First-principles data

Experimentally, AlSb (F-43m) has a volume of 28.86 Å³/atom (diffraction).
Q: What does PBE+D3(BJ) give for AlSb (space group #216)?
A: The cell volume per atom is 29.0 Å3/atom.

Task: estimate the PET-MAD-S 1.6 (machine-learned potential) result for In2AlGaPAs3 (space group #160) (1/1 superlattice).
Answer: cell volume per atom 25.0 Å3/atom

Task: estimate the PET-OMat-S (machine-learned potential) result for HfMoV2O8 (space group C222) (1 + 1 superlattice).
Answer: cell volume per atom 12.7 Å3/atom

Task: estimate the PBE+D3(BJ) result for MoVS2Te2 (space group #156).
Answer: cell volume per atom 20.0 Å3/atom

Task: estimate the PET-OMat-S (machine-learned potential) result for TiVSi2 (space group #71).
Answer: cell volume per atom 13.8 Å3/atom

In the lab, Na2Se (Fm-3m) shows a volume of 26.31 Å³/atom (diffraction).
Q: What does SevenNet-l3i5 (machine-learned potential) give for antifluorite Na2Se (space group Fm-3m)?
A: The cell volume per atom is 26.7 Å3/atom.

Measurements on SrGe2 (P-3m1) find a volume of 25.11 Å³/atom (diffraction).
Q: What does PET-OMAD-S (machine-learned potential) give for SrGe2 (space group P6/mmm)?
A: The cell volume per atom is 25.0 Å3/atom.

Q: What does MACE-MPA-0 (machine-learned potential) give for Cd4TeSSe2 (space group #156) (1/1 superlattice)?
A: The cell volume per atom is 30.8 Å3/atom.

When ZrN (Fm-3m) is measured, the volume is 11.99 Å³/atom (diffraction).
Task: estimate the TPSS result for ZrN (space group #194).
Answer: cell volume per atom 12.1 Å3/atom

Q: What does DFT (PBEsol) give for CsLuSeS (space group #10) (1/1 superlattice)?
A: The cell volume per atom is 28.5 Å3/atom.

Task: estimate the PET-OMat-S (machine-learned potential) result for KTlTeCl6 (space group R-3m) (2 + 2 superlattice).
Answer: cell volume per atom 31.1 Å3/atom

Task: estimate the DFT (PBEsol) result for PtAu (space group #65) (1/1 superlattice).
Answer: cell volume per atom 16.1 Å3/atom

Experimentally, NiTa2 (I4/mcm) has a volume of 15.69 Å³/atom (diffraction).
Task: estimate the EAM (force field) result for NiTa2 (space group Fm-3m).
Answer: cell volume per atom 16.7 Å3/atom

Task: estimate the PET-MAD-S 1.6 (machine-learned potential) result for Y2ScInN4 (space group #166) (2/2 superlattice).
Answer: cell volume per atom 13.3 Å3/atom

Q: What does DFT (PBE) give for In2AlBN4 (space group P3m1) (1 + 1 superlattice)?
A: The cell volume per atom is 12.1 Å3/atom.

Q: What does PET-MAD-S 1.6 (machine-learned potential) give for TaNbCN (space group #187) (4/4 superlattice)?
A: The cell volume per atom is 11.2 Å3/atom.